DFT results

With evGW0@r²SCAN, we obtain for trigonal Li$_2$ZrF$_6$ a calculated smallest direct gap of 11.90 eV.
Experiment gives Mg0.5Zn0.5O (alloy, P63mc) a band gap of 4.5 eV (film). With GGA-PBEsol, we obtain for ordered Mg$_{0.5}$Zn$_{0.5}$O (space group #156) (-1.5% uniaxial strain along [11-20]) a calculated smallest direct gap of 1.664 eV.
With DD-RSH-CAM, we obtain for C4H12I4N2 (space group P-1) (at 8 GPa) a calculated smallest direct gap of 2.842 eV.
Measurements on unstrained Ga2Se3 (β, Cc) find a band gap of 1.98 eV (300 K, electrical). Calculations on β-Ga$_2$Se$_3$ (+5.4% shear strain between [100] and [010]) with TM yield a calculated smallest direct gap of 1.394 eV.